Computed values

hexagonal Cu3Ta7O19 in P63/m by r²SCAN → magnetic moment 0.00 μB/atom
Y2Pt2O7 in Pnma by r²SCAN → lattice thermal conductivity in its best direction at 300 K by the Boltzmann equation in r2SCAN 6.65 W/(m K)
orthorhombic BPH4 in Pmn21 by HSE → calculated least direct gap 6.00 eV
hexagonal LaAl3C3 in P63/mmc by r²SCAN → volume 13.4 Å³/atom
trigonal RePt2 in P-3m1 by r2SCAN, intrinsic part, bands filled at 300 K → spin Hall conductivity in r2SCAN with the spin along its own flow 353 ħ/e S/cm, spin Hall conductivity in r2SCAN 507 ħ/e S/cm
hexagonal HfI2 in P63/mmc, temperature: 600, bands: hse06, carriers: electrons, doping: 19 by AMSET without the carriers' screening of phonons (r2SCAN's bands fitted to HSE06's, with spin-orbit coupling) → Seebeck coefficient with 10¹⁹ electrons per cm³ at 600 K by AMSET -452 μV/K, peak power factor with electrons at 600 K by AMSET 76.4 μW/(cm K²), peak power factor with electrons at 600 K by AMSET along the best axis 76.5 μW/(cm K²), ratio of the best axis's peak power factor with electrons at 600 K by AMSET to the worst axis's at that doping 1.0, peak figure of merit with electrons at 600 K for an assumed lattice 2.38
monoclinic Bi3Fe2GaO9 in Cc by a learned potential, harmonic, on a structure that the potential relaxed and DFT didn't → lowest optical phonon at Γ (negative if imaginary) by a learned potential 55 cm⁻¹, highest phonon at Γ without the LO shift by a learned potential 703 cm⁻¹, lowest phonon among the waves that double the cell (negative if imaginary) by a learned potential 38 cm⁻¹, most imaginary phonon (negative, or 0 if there is none) by a learned potential 0 cm⁻¹, top of the phonon spectrum by a learned potential 703 cm⁻¹, mean phonon frequency by a learned potential 307 cm⁻¹
BC8 elemental silicon by r²SCAN → volume 18.3 Å³/atom [experiment: volume = 18.26 Å³/atom (diffraction)]
hexagonal thallium bismuth ditelluride in P63/mmc by r2SCAN+rVV10 (remark: without LO-TO splitting) → highest zone-center phonon 138 cm-1
monoclinic Ca2Ge3O8 in C2/m by r²SCAN → density 4.68 g/cm³, energy above competing phases 18 meV/atom, cohesive energy 5.33 eV/atom
orthorhombic NiPtS2 in Pmmm, temperature: 300, mass of: S, mass: 79.0 by Boltzmann equation in PET-MAD, on a structure that the potential relaxed and DFT didn't, with S's mass set to 79 → mean lattice thermal conductivity at 300 K by the Boltzmann equation in a learned potential, with one element's mass changed 31.42 W/(m K), lattice thermal conductivity in its best direction at 300 K by the Boltzmann equation in a learned potential, with one element's mass changed 38.06 W/(m K), lattice thermal conductivity in its worst direction at 300 K by the Boltzmann equation in a learned potential, with one element's mass changed 23.49 W/(m K), ratio of the best direction's lattice thermal conductivity to the worst's at 300 K by the Boltzmann equation in a learned potential, with one element's mass changed 1.62, mean lattice thermal conductivity with one isotope of each element at 300 K by the Boltzmann equation in a learned potential, with one element's mass changed 32.24 W/(m K), mean width of the phonons, as a share of their frequency, at 300 K by the Boltzmann equation in a learned potential, with one element's mass changed 0.42 %
orthorhombic Ge3Te2Se(301) surface in Pnma by r2SCAN+rVV10 (remark: perhaps lowered by a distortion) → surface energy 0.30 J/m2
MgBe4S5 in P21, (10-2) surface by r2SCAN+rVV10 → surface energy 0.71 J/m2
triclinic Ca5Bi3Ti3Ta5O28 in P1 by r2SCAN with the gap of HSE06, with independent particles → film's extinction coefficient k at 365 nm 0.03, film's refractive index n at 365 nm 2.59
orthorhombic ScTe3 in Cmcm, spin-orbit: if heavy by Eliashberg theory (on r2SCAN's linear response, with PBEsol's spin-orbit correction) → superconducting temperature by isotropic Eliashberg theory 0.8 K, superconducting temperature by anisotropic Eliashberg theory in r2SCAN, with any correction for spin-orbit coupling 0.9 K, electron-phonon coupling λ 0.50, logarithmic mean energy of the phonons that couple in r2SCAN, with any correction for spin-orbit coupling 11.0 meV, Sommerfeld coefficient γ in r2SCAN, with any correction for spin-orbit coupling 2.66 mJ/(mol K²), London penetration depth without defects in r2SCAN, with any correction for spin-orbit coupling 41 nm
tetragonal CuCdAuSiTe4 in I-4, temperature: 600, bands: hse06, carriers: electrons, doping: 19 by perturbation theory (r2SCAN) → electronic permittivity, as AMSET was given it 12.4
tetragonal LiCu2NbSe4 in P-42m, temperature: 300, mass of: Li, mass: 17.0 by Boltzmann equation in PET-MAD, on a structure that the potential relaxed and DFT didn't, with Li's mass set to 17 → share of the lattice thermal conductivity that is tunnelling between modes at 300 K by the Boltzmann equation in a learned potential, with one element's mass changed 1.60 %, share of the heat-carrying phonons' scattering that is by four-phonon collisions at 300 K by the Boltzmann equation in a learned potential, with one element's mass changed 21.0 %, free path beyond which half of the heat is carried at 300 K by the Boltzmann equation in a learned potential, with one element's mass changed 60.3 nm, lattice thermal conductivity along a at 300 K by the Boltzmann equation in a learned potential, with one element's mass changed 5.52 W/(m K), lattice thermal conductivity along b at 300 K by the Boltzmann equation in a learned potential, with one element's mass changed 5.52 W/(m K), lattice thermal conductivity along c at 300 K by the Boltzmann equation in a learned potential, with one element's mass changed 1.66 W/(m K)
Li3LuAt6 in C2 by r2SCAN+rVV10 → volume 35.4 Å³/atom
Hf2TiS6 in C2/m, carriers: electrons by HSE → least vertical distance from the electrons' band to the next, near its edge, in HSE06, up to 5 eV 0.37 eV, limited density-of-states mass of the electrons in HSE06 1.17 mₑ
TiV2O7 in Pbca by r2SCAN+U → bulk modulus 52 GPa
orthorhombic FeCoB2 in Pmc21 by PBEsol, quasi-harmonic to first order → mean linear thermal expansion at 300 K by PBEsol 6.8 10⁻⁶/K, mean linear thermal expansion from 300 to 1000 K by PBEsol 8.4 10⁻⁶/K, mean Grüneisen parameter at 300 K by PBEsol 1.58, thermal pressure coefficient at 300 K by PBEsol 6.31 MPa/K
NaCuIn2Te4 in I-42m by r2SCAN+rVV10 → bulk modulus 38 GPa
perovskite calcium titanium oxide in Pnma by r²SCAN → density 4.05 g/cm³, energy above competing phases -32 meV/atom, cohesive energy 6.51 eV/atom [experiment: density = 4.1 g/cm³ (293 K)]
triclinic Rh2GeO5 in P-1 by HSE → calculated band gap 2.47 eV